Computed values

At the r2SCAN+rVV10 level, TaSn₃Te₆Se₂ [Pm] shows a mean nearest-neighbour distance of Te of 2.876 Å.
According to HSE06 hybrid DFT, a Nb_Ta center in TaW₇ [P4̄m2] (site fraction 1/4) has an average DOS within approximately ±0.4 eV of the Fermi level of 0.405 states/eV per atom.
According to WC, the (100) surface of Sb4SeTe5 [Imm2] (8.7 Å film) has an average DOS within approximately ±0.2 eV of the Fermi level of 0.378 states/eV per atom.
According to r2SCAN meta-GGA, a Cu_Pt center (site 3 of 3) in La₂Pt₄Al₃Si [C222] (site fraction 1/12) has a substitution energy E_sub of 2.0 eV.
According to WC, a (101)-oriented surface of Ta₂Al [I4/mcm] (17.8 Å thick layer) has an average DOS within approximately ±0.2 eV of the Fermi level of 0.699 states/eV per atom.
According to HSE06 hybrid DFT, the (10-10) surface of WCo [R-3m] (4.6 Å film) (remark: doubtful) has a work function Φ of 4.6 eV.
At the SOGGA level, a P_Se center in La₄Te₂SeS [P2/m] (site fraction 1/4) (remark: doubtful: the average over energy may be far from the value at the Fermi level itself, and can even change the other way) shows an average DOS within approximately ±0.4 eV of the Fermi level of 0.512 states/eV per atom.
At the r2SCAN meta-GGA level, a (101̄0)-oriented surface of Ni₂Cu₃Al₃ [P6̄2m] (11.2 Å thick layer) shows a work function Φ of 4.7 eV.
At the r2SCAN meta-GGA level, a (101)-oriented surface of CaLaCo₄As₄ [P4/mmm] (3.7 Å thick layer) shows a net spin moment of 0.7 μB/atom.
At the r2SCAN+SOC level, an Ag_In center (11-fold site) in ZrPtIn₅ [P4/mmm] (site fraction 1/20) shows a substitution energy E_sub of -0.3 eV.
According to PBE0, a Hf_Zn center (site 2 of 2) in 4H-ZnS [P6₃mc] (site fraction 1/16) (remark: doubtful: the moment doesn't fit the electron count, so bands are partly filled on this k-mesh) has a calculated largest energy gap near the Fermi level of 2.701 eV, a calculated occupied-unoccupied gap of 0.000 eV, a total spin moment per cell of 1.5 μB and a maximum spin magnetic moment on a single atom of 0.782 μB. Experimentally, undoped ZnS (4H, P63mc) has a band gap of 3.85 eV.
At the HSE06 hybrid DFT level, a (001) film of Mo (about 8 Å thick, with Fe for the outermost Mo) shows a maximum spin magnetic moment on a single atom of 3.155 μB.
According to r2SCAN+rVV10, a 2D form of NbNi₂Te₂Se [P2₁/m] (2 monolayers) has a work function Φ of 4.8 eV.
According to GGA-PBEsol, Mg₂NbN₃ [C2/c] has an atomic volume of 12 Å3/atom.
According to r2SCAN meta-GGA, CuAuO₂ [P6₃/mmc] has a net spin moment of 0.4 μB/atom.
According to MS-B86bl, a V_Mg[0] center in MgPd₄In₃ [I4/mmm] (32-atom host supercell, chemical potentials taken from the elemental phases) (remark: doubtful: it includes the strain energy of another functional's geometry) has a defect formation enthalpy ΔHf of 2.4 eV.
At the r2SCAN meta-GGA level, a Br_O center (next to 2 Cu) in Ba₂CuO₃ [Immm] (site fraction 1/15) shows a substitution energy E_sub of 2.4 eV.
At the HSE06 hybrid DFT level, Sb substituting for Se (site 2 of 2) in LaCu2BiO2Se2 [P4mm] (1 in 8) shows a calculated occupied-unoccupied gap of 0.000 eV and a maximum spin magnetic moment on a single atom of 0.245 μB.
According to r2SCAN meta-GGA, a Cu_Au center in Ta₄AuSiC₂ [P6̄m2] (site fraction 1/4) has an average DOS within approximately ±0.4 eV of the Fermi level of 0.409 states/eV per atom.
At the DFT-LDA level, a (010)-oriented surface of SrPtZn [Pnma] (8.9 Å thick layer) (remark: doubtful: it includes the strain energy of another functional's geometry) shows a specific surface energy of 1.0 J/m2.
According to vdW-DF-C09, a Ga_Mg[0] center in Mg₄LaGa₃ [P4/mmm] (32 atoms/cell) has an average DOS within approximately ±0.4 eV of the Fermi level of 0.334 states/eV per atom.
According to r2SCAN meta-GGA, NaO [C2/m] has an atomic volume of 13 Å3/atom. In the lab, NaO (P-62m) shows a volume of 12.48 Å³/atom (diffraction).
At the SOGGA11-X level, TlC4O2F2 [P-1] shows a calculated largest energy gap near the Fermi level of 6.021 eV and a calculated occupied-unoccupied gap of 6.021 eV.
At the r2SCAN meta-GGA level, Pt₂Ni₅Ga₂ [C2/m] shows an atomic volume of 12 Å3/atom.
At the optPBE-vdW level, In substituting for Zr (12-fold site) in Zr5Te4 [I4/m] (1 in 15) shows an average DOS within approximately ±0.4 eV of the Fermi level of 0.597 states/eV per atom.
At the DFT-LDA level, a (010)-oriented surface of marcasite-type OsTe₂ (12.8 Å thick layer) shows an E_vac − E_VBM of 4.8 eV.
According to HSE06 hybrid DFT, an Al_Tl center in Sr₂TlSbO₆ [R3̄] (site fraction 1/4) has a substitution energy E_sub of -6.0 eV.
According to DFT-LDA, AgAlTeSe [I2₁2₁2₁] has an atomic volume of 26 Å3/atom.
According to WC, a neutral Al-on-Ga antisite in Pd4GaAl3 [R3] (32-atom cell) has an average DOS within approximately ±0.4 eV of the Fermi level of 0.275 states/eV per atom.
At the r2SCAN meta-GGA level, Co₁₁Si₅ [Pm3̄m] shows an average DOS within approximately ±0.4 eV of the Fermi level of 0.538 states/eV per atom, a spin polarisation near the Fermi level of -34.34 % and a maximum spin magnetic moment on a single atom of 1.766 μB.
According to DFT-LDA, a Pd_Bi center (site 2 of 2) in SrBi₂O₄ [C2/m] (site fraction 1/8) (remark: doubtful: it includes the strain energy of another functional's geometry) has a substitution energy E_sub of 2.6 eV.
At the HSE06 hybrid DFT level, a P_Te center (site 3 of 6) in MgHg₂Te₃ [P3m1] (site fraction 1/18) (remark: doubtful: it includes the strain energy of another functional's geometry) shows a substitution energy E_sub of 1.7 eV.